Simulation summary

compound  symmetry  case  theory  volume per atom [A^3/atom]  experiment
TaRuO4  Pmn21  -  SevenNet-0 (machine-learned potential)  11.5  -
Al₄AsP₂Sb  Cm  uniaxially strained by -3% along [010]  GFN1-xTB (tight binding)  21.9  -
HfAg3  Pm-3m  -  PET-OMat-S (machine-learned potential)  19.0  -
CCr₂N  R3̄m  antiferromagnetic order between adjacent (112̄0) planes  DFT (PBEsol)  8.3  -
BaSi (barium monosilicide)  Cmcm  +1.5% equibiaxial strain in (001)  SevenNet-0 (machine-learned potential)  32.3  unstrained BaSi (Cmcm): volume = 30.97 Å³/atom (diffraction)
Al₂LaO₆Y  Pm  -  SevenNet-l3i5 (machine-learned potential)  12.7  -
L12 Cu₃Pd  Pm3̄m  -  MACE-MPA-0 (machine-learned potential)  12.9  volume = 12.56 Å³/atom (diffraction)
SiC7  P-43m  +2.4% biaxial strain in the (001) plane  GFN1-xTB (tight binding)  7.2  -
Cd₂MgO₄Sn  Pmm2  -  DFT (PBE)  16.3  -
hexagonal Sb2Te  P-3m1  -1% biaxial strain in the (0001) plane  PBE+D3(BJ)  30.4  -
O₁₄SnV₃Y₄  R3̄m  -  PBE+U  12.1  -
TaW2Mo2C5  P3m1  at 1.5 GPa  r2SCAN meta-GGA  10.5  -